Simulation summary

La2Pd3CuSi4 (P-4m2) by GGA-PBEsol -> volume per atom 17.7 Å^3/atom
scheelite SrWO4 (I41/a) by HSE -> unit cell dimension a 5.457 angstrom, c-axis length 12.01 angstrom, calculated density 6.231 g/cm³, average nearest-neighbor distance 1.920 angstrom, d_min(O–first shell) 1.785 angstrom, longest O–X distance (X = first-shell neighbor) 1.785 angstrom [measured: a = 5.417, c = 11.951 Å (powder, diffraction), density 6.372 g/cm³ (tetragonal, X-ray)]
C20H18 (C2), at p = 1.5 GPa by HSE06+D3(BJ) -> theoretical minimum direct energy gap 4.047 eV
C6H6N4O2 (P-1), +1% (100) biaxial strain by HISS -> theoretical energy gap 4.57 eV
PbHg2ZnSe4 (R3m) by r²SCAN -> formation energy -0.40 eV/atom
BaAu5Zn (I-4m2) by r²SCAN -> near-Fermi-level density of states (DOS, window half-width ≈ 0.2 eV) 0.346 states/eV per atom
In2Si2O7 (C2/m) by HSE -> mean bond length between the In site and its 6 nearest neighbours 2.174 angstrom
MnGaGe (P4/nmm), magnetic ordering: ferromagnetic by r²SCAN -> net spin moment 1.05 μB per atom [measured: MnGaGe (Cu2Sb type, P4/nmm): saturation moment per atom 0.553 μB]
In3Al2P3As2 (R3m) by GGA-PBEsol -> orientationally averaged effective hole mass (harmonic average) 0.169 mₑ
MgZn3Se4 (P-4m2) by PET-OMat-S (machine-learned potential) -> GH 23.92 GPa, Young's modulus E in the Hill approximation 62.31 GPa, C11 91.52 GPa, C12 23.73 GPa, C13 42.38 GPa, C33 73.85 GPa
C8H24Cl2AuN4O8 (P-1) by PBEsol+D3(BJ) -> near-Fermi-level density of states (DOS, window half-width ≈ 0.4 eV) 0.060 states/eV per atom
Fe3Ir (Immm) by vdW-DF-C09 -> theoretical energy gap 0.00 eV
LaPtAuAl2 (P4/nmm) by PET-MAD-S 1.6 (machine-learned potential) (remark: without LO-TO splitting) -> maximum zone-center phonon frequency (no LO-TO splitting) 299 cm-1
Y2PtZn (P4/mmm) by r²SCAN -> C13 58.25 GPa, C33 116.9 GPa, C44 39.73 GPa, νH 0.299, speed of sound (longitudinal, polycrystalline) 4.057 km/s, polycrystalline shear wave velocity 2.170 km/s
InPSTe2 (Imm2) by HSE (remark: doubtful) -> near-Fermi-level density of states (DOS, window half-width ≈ 0.2 eV) 0.286 states/eV per atom
WSBr4 (P-1), using the WSCl4 cell parameters by HSE06+D3(BJ) (remark: doubtful) -> me* 2.01 mₑ
FePd6Ir (P4/mmm) by MACE-MPA-0 (machine-learned potential) -> GH 79.65 GPa, Young's modulus E in the Hill approximation 209.4 GPa, C11 250.6 GPa, C12 163.0 GPa, C13 153.3 GPa, C33 253.7 GPa
La2PdAs2 (P63/mmc), at p = 0.5 GPa by GGA-PBEsol -> optical reflectance for 589 nm light 38.55 %, refractive index at 589 nm 3.470, optical extinction coefficient at a wavelength of 589 nm 1.614, refractive index at 193 nm 1.702, optical extinction coefficient at a wavelength of 193 nm 2.300
Mn2CuGe (P4/mmm), spins parallel by GGA-PBEsol -> volume per atom 12.2 Å^3/atom
CdHg3Mg4S2Se6 (Cm) by GGA-PBEsol (remark: doubtful: the gap is so narrow that the bands may be inverted) -> me* 0.06 mₑ
LiZrRhGe (F-43m) by DFT-LDA -> lowest optical-branch frequency at the BZ center (negative for an imaginary mode) 182.0 cm-1, one-third of the trace of the high-frequency dielectric tensor 17.62, long-wavelength refractive index n∞ averaged over polarisation directions 4.198, optical birefringence (extraordinary minus ordinary) 0.000
Pb4SSe3 (R-3m) by PET-MAD-S 1.6 (machine-learned potential) -> formation energy -0.69 eV/atom
Pt3Pd4Ge4 (P3m1) by PET-OMat-S (machine-learned potential) -> volume per atom 17.0 Å^3/atom
Nb8Ta3AlMo4 (Pm-3m) by BEEF-vdW -> near-Fermi-level density of states (DOS, window half-width ≈ 0.4 eV) 0.952 states/eV per atom